Simulation summary

SevenNet-l3i5 (machine-learned potential) gives the V-Pd compound V8Pd (No. 139) (at 3 GPa) (remark: without LO-TO splitting) a highest zone-center phonon of 304 cm-1.
HSE gives the cadmium zinc indium oxide CdZn2In2O6 (No. 160) (ε_biax = -3% in the (11-20) plane) (remark: without LO-TO splitting) a highest zone-center phonon of 695 cm-1.
r²SCAN predicts that ScNbO4 (C2/m) (remark: without LO-TO splitting) has a highest zone-center phonon of 865 cm-1.
rVV10 predicts that GeCl3 (No. 148) (lattice fixed to that of SiCl3) (remark: without LO-TO splitting) has a highest zone-center phonon of 401 cm-1.
HSE gives LuAl2N3 (Imm2) (remark: without LO-TO splitting) a highest zone-center phonon of 709 cm-1.
HSE predicts that SrCd2PbTeSe3 (No. 6) (remark: without LO-TO splitting) has a highest zone-center phonon of 196 cm-1.
GGA-PBEsol predicts that the silver bismuth fluoride AgBiF4 (No. 141) ((001) in-plane biaxial strain of +2.4%, no out-of-plane cell relaxation) (remark: without LO-TO splitting) has a highest zone-center phonon of 393 cm-1.
PET-OMat-S (machine-learned potential) gives Rh3CoGa2 (P-3m1) (remark: without LO-TO splitting) a highest zone-center phonon of 216 cm-1.
HSE predicts that rhombohedral elemental antimony (ε_biax = +0.5% in the (11-20) plane) (remark: without LO-TO splitting) has a highest zone-center phonon of 168 cm-1. In experiments on Sb (R-3m), the highest zone-centre phonon is 150 cm⁻¹ (at room temperature, by Raman spectroscopy, on crystalline antimony of 99.999% purity).
PET-OMAD-S (machine-learned potential) gives Tl2SnSTe2 (No. 156) (remark: without LO-TO splitting) a highest zone-center phonon of 160 cm-1.
rVV10 predicts that Sb4S4I3Cl (No. 8) (lattice fixed to that of Sb4Se4I3Cl) (remark: without LO-TO splitting) has a highest zone-center phonon of 236 cm-1.
HSE gives Be3ZnS3Se (P3m1) (remark: without LO-TO splitting) a highest zone-center phonon of 638 cm-1.